ordered Si$_{0.75}$Ge$_{0.25}$O$_2$ (P3m1) was studied in LDA, where its calculated E$_g$ equals 4.84 eV.
A two-dimensional crystal of CdI$_2$ (cadmium iodide) was studied in HSE, where its valence band maximum below the vacuum level equals 7.10 eV.
The (100) surface of theta-Al2O3 (C2/m) (17.2 Å film) was studied in WC, where its valence band maximum below the vacuum level equals 6.95 eV.
Ta$_{\mathrm{Ti}}^{×}$ in TiTaSi$_4$ (Amm2) (30-atom cell, from the pure elements) was studied in LDA (remark: doubtful: it includes the strain energy of another functional's geometry), where its formation enthalpy equals 1.00 eV.
Within PET-MAD-S 1.6 (machine-learned potential), a Ta$_3$CN$_2$(010) slab (Amm2) (18.4 Å film) is found to have a surface energy γ of 3.10 J/m².
AgPdMn2As2 (P-4m2) was studied in GGA-PBEsol (remark: not the ground state), where its a equals 3.849 Å, its c-axis length equals 6.496 Å, its calculated density equals 8.179 g/cc, its mean NN distance equals 2.560 Å and its minimum interatomic distance equals 2.480 Å.
V$_{\mathrm{Ge}}^{×}$ in Si$_2$CGe (P-4m2) (32-atom cell, from the pure elements) was studied in GGA-PBE (remark: doubtful: it includes the strain energy of another functional's geometry), where its formation enthalpy equals -2.26 eV.
a Pd$_2$GaSb(100) slab (Pmn2$_1$) (3.7 Å film) was studied in GGA-PBEsol, where its density of states within about 0.2 eV of the Fermi energy equals 0.489 states/eV per atom.
Cd$_{\mathrm{Li}}$ in LiF (lithium fluoride) (I4/mmm) (under +0.5% of biaxial strain in the (001) plane, 1 in 16) was studied in GGA-PBE, where its ΔE$_{sub}$ equals 5.72 eV.
In$_{\mathrm{Ge}}$ (site 3 of 3) in ordered Ge$_{1.5}$Si$_{1.5}$N$_4$ (Cc) (1 in 6) was studied in GGA-PBE, where its ΔE$_{sub}$ equals 2.77 eV.
In3Se2S (Cm) was studied in PET-MAD-S 1.6+D3(BJ) (machine-learned potential), where its B$_0$ equals 30 GPa.
Within GGA-PBEsol, Hf$_3$ZrNbC$_3$N$_2$ (Imm2) is found to have an E$_f$ of -1.34 eV/atom.
Within HSEsol, an InSc$_2$BN$_4$(010) slab (Cm) (8.6 Å film) (remark: doubtful: the cells may differ in a second way, such as a distortion that only some of them made, so their differences needn't come from the stated change) is found to have a calculated minimum direct band gap of 2.497 eV.
Within HSE03, C$_2$Si (P3m1) is found to have a calculated E$_g$ of 1.95 eV.
Within r²SCAN, MnPtSb (F-43m) is found to have a density of states within about 0.4 eV of the Fermi energy of 0.313 states/eV per atom, a spin polarisation near the Fermi level of 47.25 % and a highest spin magnetic moment among all atomic sites of 4.125 Bohr magnetons. In the lab, MnPtSb (F-43m) shows an ordered moment of 4.02 μB (for Mn, the spin part alone, by x-ray magnetic circular dichroism).
Within GGA-PBE, MnPdNiAl (P4mm) is found to have an a of 2.965 Å, a c-axis length of 6.168 Å, a calculated density of 7.564 g/cc, a mean NN distance of 2.551 Å and a minimum interatomic distance of 2.515 Å.
A neutral N vacancy (site 2 of 8) in Sn2GeSi3N8 (Pm) (28-atom cell, from the pure elements) was studied in SevenNet-l3i5 (machine-learned potential), where its formation enthalpy equals 2.80 eV.
Within GGA-PBE, VGeSi (F222) is found to have an E$_f$ of -0.26 eV/atom.
The (10-10) surface of Al2NP (R-3m) (5.5 Å film) was studied in PBE+D3(BJ) (remark: doubtful: the k-mesh, or the interpolation on it, may be too coarse), where its density of states within about 0.2 eV of the Fermi energy equals 0.262 states/eV per atom.
Within r²SCAN, an AgCuAl$_2$(110) slab (P4mm) (4.0 Å film) (remark: doubtful: it includes the strain energy of another functional's geometry) is found to have a surface energy γ of 1.13 J/m².
a TaW(100) slab (Cmmm) (6.4 Å film) was studied in LDA, where its density of states within about 0.2 eV of the Fermi energy equals 1.568 states/eV per atom.
A thin (11-20)-oriented layer of ordered Cd$_{0.5}$Zn$_{0.5}$S (about 8 Å thick (on the ordered crystal's own axes)) was studied in r²SCAN, where its EA equals 3.71 eV.
Within optB88-vdW, a sheet of CdGeBrCl5 (remark: doubtful) is found to have a valence band maximum below the vacuum level of 7.46 eV.
an ordered In$_{0.5}$Ga$_{0.5}$S(100) slab (Pmn2$_1$) (3.8 Å film) was studied in GGA-PBEsol, where its mean NN distance equals 2.386 Å, its separation of the film's two opposite outermost atomic planes equals 2.659 Å and its minimum interatomic distance equals 2.287 Å.